compound & space group & observed & method & result \\
\hline
LaOS & Cmce & - & r2SCAN+rVV10 & G-modulus 44 GPa; Young's modulus 115 GPa \\
Ga2GeTe(110) & I-42d & - & r2SCAN+rVV10 & electron affinity (semilocal DFT) 4.03 eV; E_vac − E_VBM (semilocal DFT) 4.80 eV \\
CsSc(SeO3)2 & P63 & CsSc(SeO3)2 (Pnma): optical gap 5.2 eV (298 K, UV-vis diffuse reflectance) & HSE06 & calculated minimum vertical gap between the valence and conduction bands 5.85 eV \\
stannite Cu2HgGeTe4(001) & - & - & r2SCAN+rVV10 & ionization potential (IP) 4.79 eV \\